In the lab, AlRu (Pm-3m) shows a volume of 13.39 Å³/atom (diffraction). DFT-PBE gives B2 AlRu an average volume per atom of 13.6 Å^3/atom.
DFT-PBE predicts that Fe2RhGe (F-43m) has a largest local moment of 2.87 Bohr magnetons, a volume magnetization μ0M of 1.14 T, an abs(P(EF)) of 48 % and an energy of the lowest non-ferromagnetic order relative to the ferromagnetic state of 104 meV per magnetic atom.
DFT (r2SCAN) gives AgThSi (P-6m2, no. 187) an average volume per atom of 22.4 Å^3/atom.
DFT-PBE predicts that UPt2Sn (P63/mmc) has a calculated density of 14.93 g/cm³, a decomposition energy ΔEd (compound minus competing phases) of 13 meV/atom, an E_coh of 5.73 eV atom⁻¹ and a density of states at the Fermi level of 1.21 per eV per atom.
r²SCAN+rVV10 gives Au3Lu5K2O10 (R-3m, no. 166) a calculated density of 9.28 g/cm³, a decomposition energy ΔEd (compound minus competing phases) of 69 meV/atom and an E_coh of 5.93 eV atom⁻¹.
Experimentally, Mn0.5Zn0.5Fe2O4 (alloy, spinel, Fd-3m) has a saturation moment per atom of 1 μB. r²SCAN+U gives Fe4MnZnO8 (Cm, no. 8) (remark: the magnetic order is undecided) a net magnetization of 1.07 μB per atom.
PBE+U, of the electrons alone, at long wavelengths gives Mn3OC2N4 (P-3m1, no. 164) a refractive index (RI) of 2.146 and a linear birefringence of 0.555.
Experiment gives Tm(OH)3 (P63/m) a density of 6.28 g/cm³. optB86b-vdW predicts that Tm(OH)3 (Cc) has a calculated density of 5.61 g/cm³.
r²SCAN+U predicts that Fe6Na3O10 (P1, no. 1) has a calculated energy band gap of 1.50 eV.
DFT-PBE gives CrRh2Ge (Fm-3m, no. 225) a largest local moment of 2.86 Bohr magnetons, a volume magnetization μ0M of 0.80 T, an abs(P(EF)) of 65 % and an energy of the lowest non-ferromagnetic order relative to the ferromagnetic state of 18 meV per magnetic atom.
r²SCAN+U predicts that Co2Sr3O5Cl2 (Fmmm, no. 69) has a formation enthalpy of -2.28 eV atom⁻¹.
DFT (r2SCAN) predicts that Ni3Ta (P4/mmm, no. 123) has a net magnetization of 0.00 μB per atom.
Experimentally, LaGaO3 (orthorhombic perovskite, Pnma) has a band gap of 4.4 eV. hybrid DFT (HSE06) predicts that rhombohedral LaGaO3 (R-3c) has a calculated minimum direct band gap of 5.73 eV.
hybrid DFT (HSE06) gives CsZn2InF6 (Fm-3m) a calculated minimum direct band gap of 4.95 eV, a calculated density of 5.52 g/cm³ and a decomposition energy ΔEd (compound minus competing phases) of 76 meV/atom.
r²SCAN+U+rVV10 gives SrCrTeO6 (C2) a largest local moment of 1.68 Bohr magnetons, a volume magnetization μ0M of 0.00 T and an energy of the lowest non-ferromagnetic order relative to the ferromagnetic state of -2 meV per magnetic atom.
r²SCAN+U gives WMnZn2O6 (R3, no. 146) an average volume per atom of 11.0 Å^3/atom.
DFT (r2SCAN) gives AlBaGe (P63/mmc, no. 194) a net magnetization of 0.00 μB per atom.
DFT (r2SCAN) gives WMgSi2 (P4/mmm, no. 123) an average volume per atom of 15.5 Å^3/atom.
r²SCAN+U gives V2CoO5F2 (Pnc2, no. 30) an average volume per atom of 13.5 Å^3/atom.
DFT (r2SCAN) gives BaZrB2O6 (C2/c, no. 15) a calculated density of 4.77 g/cm³, a decomposition energy ΔEd (compound minus competing phases) of 74 meV/atom and an E_coh of 6.82 eV atom⁻¹.
DFT (r2SCAN) gives LiRuGe (P4/nmm) (remark: the magnetic order is undecided) a net magnetization of 0.28 μB per atom.
DFT-PBEsol predicts that La5C2Te4 (I4/m, no. 87) has a net magnetization of 0.00 μB per atom.
DFT-PBE predicts that CaB12 (Fm-3m) has a formation enthalpy of -0.12 eV atom⁻¹.
DFT (r2SCAN) predicts that BaAg2GeS4 (I-42m) has a decomposition energy for release of solid S of 0.72 eV per S atom and a mass fraction released as S in the first step of 11.6 %.